DFT results

In experiments on NiO (Fm-3m), the volume is 9.11 Å³/atom (diffraction). cubic NiO was studied in r2SCAN+U+rVV10, where its average volume per atom equals 9.1 Å³/atom.
AlZrMoS5 (R3m) (no spin) was studied in r2SCAN+rVV10, where its heat of formation equals -1.34 eV per atom.
Within r2SCAN+U, NiIr$_{2}$O$_{5}$ (Pmn2$_{1}$) is found to have a heat of formation of -1.05 eV per atom.
Ge5Si3O16 (Cmmm) was studied in r²SCAN, where its density equals 5.58 g/cm3, its ΔE vs. competing phases equals 70 meV/atom and its cohesive energy equals 5.48 eV per atom.
Mn$_{2}$VO$_{5}$ (C2/c) was studied in r2SCAN+U, where its energy gain of the FM state over the most stable alternative spin configuration equals -12 meV per magnetic atom.
In experiments on MgSc2S4 (Fd-3m), the band gap is 3.0 eV (powder, 300 K, optical). MgSc2S4 (C2/m) (no spin) was studied in r2SCAN+rVV10, where its calculated E$_{g}$ (direct) equals 2.14 eV.
Within r2SCAN+rVV10, In$_{2}$VAsSe$_{6}$ (P$\bar{1}$) is found to have an average volume per atom of 23.9 Å³/atom.
Within r²SCAN, MgB$_{12}$H$_{9}$ (C2) is found to have a magnetization M of 0.00 μB per atom.
FrAcPo2 (P63/mmc) was studied in r2SCAN+rVV10, where its magnetization M equals 0.00 μB per atom.
Within r²SCAN, Sr4O2(SO4)S (P1) is found to have an average volume per atom of 18.0 Å³/atom.
Ca2Sb2O7 (Fd-3m) was studied in r²SCAN, where its density equals 5.23 g/cm3, its ΔE vs. competing phases equals 27 meV/atom and its cohesive energy equals 4.98 eV per atom.
Mg$_{5}$I$_{2}$O$_{12}$ (R$\bar{3}$) was studied in diffusion Monte Carlo on cohesion (with LDA's fixed nodes), where its atomisation energy per atom calculated with diffusion QMC equals 3.98 eV per atom.
YGaO$_{2}$ (P2$_{1}$/m) was studied in r²SCAN, where its density equals 5.07 g/cm3, its ΔE vs. competing phases equals 272 meV/atom, its cohesive energy equals 5.76 eV per atom and its total DOS at the Fermi energy equals 0.09 per eV per atom.
Sr$_{4}$Ni$_{3}$O$_{9}$ (P321) was studied in r2SCAN+U, where its average volume per atom equals 12.5 Å³/atom.
As measured, FeV2O4 (spinel, Fd-3m) has a saturation moment per atom of 0.279 μB (4.2 K). FeV$_{2}$O$_{4}$ (I4$_{1}$/amd) was studied in r2SCANh, where its maximum on-site magnetic moment equals 3.30 Bohr magnetons, its saturation magnetization equals 0.00 T and its energy gain of the FM state over the most stable alternative spin configuration equals -51 meV per magnetic atom.
Experimentally, Ca2SnS4 (orthorhombic) has a band gap of 2.32 eV. Within TASK, Ca$_{2}$SnS$_{4}$ (Pbam) is found to have a calculated bandgap energy of 1.64 eV.
K2Pr2Sb2O (I4/mmm) was studied in r²SCAN, where its heat of formation equals -1.56 eV per atom.
Within r2SCAN+rVV10, Na2NbSe3 (P63/mcm) is found to have a maximum on-site magnetic moment of 0.69 Bohr magnetons, a saturation magnetization of 0.00 T and an energy gain of the FM state over the most stable alternative spin configuration of -1 meV per magnetic atom.
Experiment gives BiNbO4 (phase not stated) a band gap of 2.6 eV. Within SCAN, BiNbO$_{4}$ (P2$_{1}$) is found to have a calculated bandgap energy of 3.04 eV.
CrVF$_{7}$ (P$\bar{1}$) was studied in r2SCAN+U+rVV10, where its average volume per atom equals 12.4 Å³/atom.
Within r²SCAN, Ta5N3 (P63/mmc) is found to have an average volume per atom of 12.8 Å³/atom.
TiVMoSe$_{5}$ (P$\bar{1}$) was studied in r2SCAN+rVV10, where its heat of formation equals -1.01 eV per atom.
Within r2SCAN+U, Co$_{3}$MnO$_{4}$ (Pmn2$_{1}$) is found to have a bulk modulus of 137 GPa.
Within r2SCAN+rVV10, Ta$_{3}$Bi$_{5}$ (Pmma) is found to have an average volume per atom of 28.6 Å³/atom.
Within r²SCAN, Ba$_{3}$Sb$_{2}$P$_{4}$ (P2$_{1}$/c) is found to have a heat of formation of -0.91 eV per atom.
Ag2ScRuO5 (C2/m) was studied in r²SCAN, where its maximum on-site magnetic moment equals 1.38 Bohr magnetons, its saturation magnetization equals 0.10 T and its absolute spin polarisation at the Fermi level equals 78 %.
Within the RPA on the volume (on r2SCAN's orbitals), Hf$_{3}$O$_{4}$H$_{4}$ (P2$_{1}$/m) is found to have a RPA atomic volume of 8.74 Å³/atom.
MnAlB$_{4}$ (P6/mmm) was studied in r²SCAN, where its density equals 4.14 g/cm3, its ΔE vs. competing phases equals 25 meV/atom, its cohesive energy equals 5.45 eV per atom and its total DOS at the Fermi energy equals 0.19 per eV per atom.
Within r²SCAN, SrW$_{5}$Ge$_{3}$ (P$\bar{1}$) is found to have an average volume per atom of 19.4 Å³/atom.
Within r²SCAN, Li$_{2}$CaC$_{4}$ (Pnma) is found to have an average volume per atom of 13.1 Å³/atom.
Ni8MnAlO8(BO3)2 (Pm) was studied in HSE, where its maximum on-site magnetic moment equals 3.31 Bohr magnetons, its saturation magnetization equals 0.20 T and its energy gain of the FM state over the most stable alternative spin configuration equals -19 meV per magnetic atom.
Measurements on Y2O3 (Ia-3) find a band gap of 5.6 eV (approximate value). Within DD-RSH-CAM with spin-orbit coupling, cubic Y$_{2}$O$_{3}$ is found to have a calculated bandgap energy of 7.05 eV.